DFT results

We ran AK13 on BeCdGe2Sb4 (I-4) and found that its electron effective mass is 0.04 electron masses.
We ran PET-OMat-S+D3(BJ) (machine-learned potential) on Rb4SnGe3Sb2Bi2 (Cm) and found that its formation energy is -0.20 eV per atom.
When the mercury zinc telluride HgZn5Te6 (C222) is calculated with LDA (remark: doubtful: it includes the strain energy of another functional's geometry), the formation energy is -0.33 eV per atom.
When Cs3KH3Br (Pmmm) is calculated with GGA-PBEsol, the formation energy is -0.57 eV per atom.
We ran GGA-PBEsol on the francium cesium potassium chloride Fr2CsK3Cl6 (C2/m) and found that its formation energy is -1.96 eV per atom.
We ran r²SCAN on CuBi2CrO6 (C2/m) and found that its density is 8.584 g/cm³, its mean distance to the nearest neighbour is 1.989 Å, its lattice constant a is 9.934 Å, its lattice constant b is 5.307 Å, its lattice constant c is 5.198 Å and its β of the conventional cell is 117.3 °.
When TiTaN (P4/nmm) is calculated with mBEEF, the volume is 12.4 Å³ per atom.
When the Sc-Zn-Al compound Sc3ZnAl2 (P4/mmm) (biaxial ε∥ = -1.5%, (110) plane) is calculated with r²SCAN, the density of states within about 0.2 eV of the Fermi level is 0.501 states/eV per atom, the energy relative to the unstrained cell is 5.451 meV/atom and the mean in-plane stress, positive in tension is -3.146 GPa.
When WN2 (Fd-3m) is calculated with MS1, the volume is 25.9 Å³ per atom. When WN2 (R-3m) is measured, the volume is 13.18 Å³/atom (diffraction).
When Cs2K2BeBi2 (R-3m) is calculated with GGA-PBEsol, the volume is 46.4 Å³ per atom.
We ran r²SCAN+D3(BJ) on Cs2SeI4 (I4/mmm) (+2.4% biaxial strain parallel to (001), zero out-of-plane strain) and found that its lowest optical phonon at the zone centre (negative if imaginary) is 15.75 cm⁻¹, its mean electronic relative permittivity is 3.527 and its long-wavelength refractive index (mean over directions) is 1.878.
We ran LDA on F (Cmce) (remark: doubtful: it relaxed to a cell whose proportions differ from the given one's by over 8%) and found that its lowest optical phonon at the zone centre (negative if imaginary) is 58.64 cm⁻¹.
When Mg3Mn2HgTe6 (P3m1) is calculated with LDA+U (remark: not the ground state), the hole mass (harmonic mean over directions) is 0.266 m_e and the largest spin moment on one atom is 4.559 μB.
We ran GGA-PBEsol on SrGeAs2O8 (C2/m) and found that its shear modulus (Hill average) is 46.38 GPa, its Young's modulus (Hill average) is 113.5 GPa, its Poisson's ratio (Hill average) is 0.223, its longitudinal speed of sound in a polycrystal is 5.310 km/s and its transverse speed of sound in a polycrystal is 3.170 km/s.
When KNaYScTe4 (P2/m) is calculated with GGA-PBEsol, the formation energy is -1.26 eV per atom.
When BaMgAsBr (P4/nmm) (biaxial ε∥ = -1%, (110) plane) is calculated with DD-r²SCANH+SOC, the theoretical band gap is 2.29 eV.
When the calcium nickel silicide CaNiSi (P4/nmm) is calculated with r²SCAN (remark: without LO-TO splitting), the highest zone-center phonon is 329 cm⁻¹.
We ran MACE-MPA-0 (machine-learned potential) on Ga5N4Sb (I-4m2) (remark: doubtful: it relaxed to a cell whose proportions differ from the given one's by over 8%; without LO-TO splitting) and found that its highest zone-center phonon is 589 cm⁻¹.
When the hafnium tantalum titanium silicide HfTaTiSi6 (P2) is calculated with vdW-DF-cx (remark: doubtful: it includes the strain energy of another functional's geometry), the formation energy is -0.57 eV per atom.
When Al2CTe (I-42d) is calculated with rMS-RPBEl, the electron effective mass is 0.29 electron masses.
When the Cs-Sn-Bi compound CsSn4Bi3 (P4/mmm) is calculated with HSE03, the volume is 37.6 Å³ per atom.
When ordered AlP0.6Sb0.4 (I-4m2) is calculated with GGA-PBEsol (remark: doubtful), the static dielectric constant is 12.2.
When the Li-Zr compound LiZr3 (Pmmn) is calculated with LDA, the density of states within about 0.2 eV of the Fermi level is 1.059 states/eV per atom.
When BeAgVO4 (I-4) is calculated with HISS+SOC, the theoretical band gap is 4.22 eV.